DFT results

According to r2SCAN, the (001) surface of U2RuC2 (space group I4/mmm) (12.3 Å film) (remark: doubtful) has a total magnetic moment per atom of 0.40 μ_B/atom.
According to WC, the (11-20) surface plane of ordered CdS0.5Te0.5 (space group R3m, No. 160) (6.5 Å thick film) has an ionization potential of 5.46 eV.
At the r2SCAN+rVV10 level, Ti3Cr2C2N3 (space group R-3m, No. 166) shows a mean density of states in a window of roughly ±0.4 eV centred on EF of 0.244 states/eV per atom, a spin polarization around the Fermi energy of -11.07 % and a largest on-site spin moment of 2.341 μB.
According to SOGGA, a Ga atom occupying a Cu lattice site (GaCu) in NiAs-type SnCu (space group P63/mmc, No. 194) (1/16 substitution) (remark: doubtful: it includes the strain energy of another functional's geometry) has an energy of substitution of 0.25 eV.
At the PET-OMat-S (machine-learned potential) level, the (1 1 0) surface plane of ScHfP2 (space group I41/amd, No. 141) (9.2 Å thick film) shows an E_surf of 1.53 J/m2.
At the HSE06 level, TmVO4 (space group I41/a) shows a largest on-site spin moment of 1.960 μB.
At the r2SCAN+rVV10 level, a Se atom occupying an O lattice site (SeO) (site 1 of 2) in BaRh4O8 (space group R-3m, No. 166) (1/16 substitution) shows an energy of substitution of 1.14 eV.
According to HSE06+D3(BJ), a neutral vacant S site (VS) (site 5 of 5) in TaW3S5Se3 (space group Pm, No. 6) (24-atom supercell) (remark: doubtful: the average over energy may be far from the value at the Fermi level itself, and can even change the other way) has a mean density of states in a window of roughly ±0.4 eV centred on EF of 0.074 states/eV per atom.
At the HISS level, a Si atom occupying a C lattice site (SiC) (site 2 of 3) in Zr7C3N4 (space group Cm, No. 8) (1/9 substitution) shows a mean density of states in a window of roughly ±0.4 eV centred on EF of 0.189 states/eV per atom.
According to r2SCAN, the (0 0 1) surface plane of IrAl3 (space group Cmcm, No. 63) (16.9 Å thick film) has a vacuum work function of 4.35 eV.
According to r2SCAN, In2GaP2Sb (space group I-4m2, No. 119) has a unit-cell parameter a of 4.212 Å, a unit-cell edge length c of 17.99 Å, a mass density of 5.026 g/cm³, a mean NN distance of 2.539 Å and a shortest interatomic distance d_min of 2.445 Å.
At the HSE06 level, a neutral Au vacancy (site 3 of 3) in PtAu3 (space group Pmm2) (32-atom cell, Pt-rich) (remark: doubtful: it includes the strain energy of another functional's geometry) shows an energy of formation of 0.90 eV.
At the PBEsol level, the (1 0 0) surface plane of CoPdAs6 (space group C2/m, No. 12) (8.4 Å thick film) shows a calculated energy gap of 0.00 eV.
According to PBEsol, CdHg3S2Te2 (space group R3m) has a V/N of 29.7 Å³/atom.
At the r2SCAN level, bismuth dioxide (space group C2/c, No. 15) shows a calculated energy gap of 1.65 eV. As measured, it has an optical gap of 2.0 eV (monoclinic, powder, UV-Vis diffuse reflectance).
According to BEEF-vdW, the (1 0 0) surface plane of Ba2Cu2Cd2S5 (space group C2/m, No. 12) (19.9 Å thick film) has an electron affinity χ of 2.91 eV.
According to r2SCAN, Cd substituting for Al (site 2 of 2) in TiNb2Ru6Al3 (space group C2/m) (1 in 6) has a unit-cell parameter a of 7.530 Å, a lattice parameter b of 13.04 Å, a unit-cell edge length c of 4.353 Å, an average bond length at the dopant site (8 nearest neighbors) of 2.733 Å and a relative change in volume per atom of 1.498 %.
According to r2SCAN, the (11-20) surface plane of Fe5Pt (space group R-3m, No. 166) (7.7 Å thick film) (remark: not the ground state) has a mean density of states in a window of roughly ±0.2 eV centred on EF of 0.593 states/eV per atom, a spin polarization around the Fermi energy of -49.18 % and a largest on-site spin moment of 3.144 μB.
According to PET-OMat-S (machine-learned potential), ScNiZnAl (space group Imm2, No. 44) has a compression modulus of 109 GPa.
At the r2SCAN level, a Br atom occupying a Ge lattice site (BrGe) in pyrite-type GeN2 (space group Pa-3, No. 205) (1/8 substitution) shows a total magnetization of the cell of 0.999 μB and a largest on-site spin moment of 0.273 μB.
At the LDA level, the (110) surface of IrRh3 (space group Pmmm) (10.9 Å film) shows a vacuum work function of 5.55 eV.
At the SG4 level, a neutral C interstitial in BaGe3 (space group I4/mmm) (32-atom cell) shows a mean density of states in a window of roughly ±0.4 eV centred on EF of 0.381 states/eV per atom.
At the HSE06 level, an O atom occupying a N lattice site (ON) (site 1 of 6) in HfZr4TiN6 (space group P3m1, No. 156) (1/18 substitution) shows an energy of substitution of -1.55 eV.
At the HSE06 level, BaN6 (space group P21/m) shows a unit-cell parameter a of 5.477 Å, a lattice parameter b of 4.402 Å, a unit-cell edge length c of 9.704 Å, a mass density of 3.182 g/cm³, a mean NN distance of 1.411 Å and a β (conventional cell) of 99.11 degrees. In experiments on BaN6 (P21/m), a = 5.448, b = 4.399, c = 9.613 Å (single crystal, single-crystal X-ray diffraction, on the paper's own axes) and the density is 3.22 g/cm³.